First-principles data

compound	symmetry	experiment	method	remark	result
rhombohedral Fe<sub>5</sub>Ge<sub>2</sub>	R-3m, No. 166	-	r²SCAN	-	maximum on-site magnetic moment 2.80 Bohr magnetons; magnetization 1.63 T; magnitude of the spin polarisation of the Fermi-level density of states 46 %; energy of the lowest non-ferromagnetic order relative to the ferromagnetic state 36 meV per magnetic atom
cubic PdBe<sub>26</sub>Se<sub>27</sub>	F-43m, No. 216	-	r²SCAN	the magnetic order is undecided	maximum on-site magnetic moment 0.73 Bohr magnetons; magnetization 0.02 T; magnitude of the spin polarisation of the Fermi-level density of states 100 %
hexagonal OsMn<sub>3</sub>Zr<sub>2</sub>	P6<sub>3</sub>/mmc, No. 194	-	r²SCAN	-	maximum on-site magnetic moment 3.02 Bohr magnetons; magnetization 0.00 T; magnitude of the spin polarisation of the Fermi-level density of states 0.00 %; energy of the lowest non-ferromagnetic order relative to the ferromagnetic state -112 meV per magnetic atom
trigonal ordered K<sub>1.5</sub>Na<sub>0.5</sub>FeO<sub>4</sub>	P-3m1, No. 164	-	r2SCAN+U	-	maximum on-site magnetic moment 1.41 Bohr magnetons; magnetization 0.00 T; energy of the lowest non-ferromagnetic order relative to the ferromagnetic state -2 meV per magnetic atom
Sc2NiSi2	C2/m	-	r2SCAN+rVV10	-	maximum on-site magnetic moment 0.22 Bohr magnetons; magnetization 0.09 T; magnitude of the spin polarisation of the Fermi-level density of states 27 %; energy of the lowest non-ferromagnetic order relative to the ferromagnetic state 7 meV per magnetic atom
cubic Mn<sub>3</sub>GeC	Pm-3m, No. 221	-	r²SCAN	-	maximum on-site magnetic moment 3.00 Bohr magnetons; magnetization 0.00 T; magnitude of the spin polarisation of the Fermi-level density of states 0.00 %; energy of the lowest non-ferromagnetic order relative to the ferromagnetic state -57 meV per magnetic atom
Heusler Pd2MnSb	Fm-3m	ordered moment = 4.4 μB (for Mn, magnetic and neutron diffraction study), saturation moment per atom = 1.1 μB (powder)	r²SCAN	-	maximum on-site magnetic moment 4.26 Bohr magnetons; magnetization 0.78 T; magnitude of the spin polarisation of the Fermi-level density of states 8 %; energy of the lowest non-ferromagnetic order relative to the ferromagnetic state 24 meV per magnetic atom
pyrite-type nickel disulphide	Pa-3, No. 205	ordered moment = 1.17 μB (for Ni)	r²SCAN	-	maximum on-site magnetic moment 1.31 Bohr magnetons; magnetization 0.00 T; energy of the lowest non-ferromagnetic order relative to the ferromagnetic state -90 meV per magnetic atom
MnSi2Te4	R-3m	-	r2SCAN+rVV10	-	maximum on-site magnetic moment 4.09 Bohr magnetons; magnetization 0.00 T; magnitude of the spin polarisation of the Fermi-level density of states 0.00 %; energy of the lowest non-ferromagnetic order relative to the ferromagnetic state -49 meV per magnetic atom
hexagonal ErFe3Ge2	P6_3/mmc	-	r²SCAN	4f moments left out; the magnetic order is undecided	maximum on-site magnetic moment 2.79 Bohr magnetons; magnetization 0.00 T; magnitude of the spin polarisation of the Fermi-level density of states 0.00 %; energy of the lowest non-ferromagnetic order relative to the ferromagnetic state -2 meV per magnetic atom
orthorhombic Co<sub>2</sub>(HPO<sub>2</sub>S)(HPO<sub>3</sub>)·2H<sub>2</sub>O	Pca2<sub>1</sub>, No. 29	-	r2SCAN+rVV10	-	maximum on-site magnetic moment 2.59 Bohr magnetons; magnetization 0.00 T; energy of the lowest non-ferromagnetic order relative to the ferromagnetic state -2 meV per magnetic atom
cubic ZnTi<sub>3</sub>O	Pm-3m, No. 221	-	r2SCAN+rVV10	-	maximum on-site magnetic moment 0.37 Bohr magnetons; magnetization 0.00 T; magnitude of the spin polarisation of the Fermi-level density of states 0.00 %; energy of the lowest non-ferromagnetic order relative to the ferromagnetic state -9 meV per magnetic atom